According to WC, a neutral vacant silicon site (VSi) in antifluorite Mg2Si (Si-rich limit, 48-atom supercell) (remark: doubtful: it includes the strain energy of another functional's geometry) has a formation enthalpy of 2.57 eV.
At the rev-vdW-DF2 level, ZrTiSe4 (P2/m) shows an atomic volume of 23.3 Å³/atom. Measurements on it find a volume of 23.13 Å³/atom (diffraction).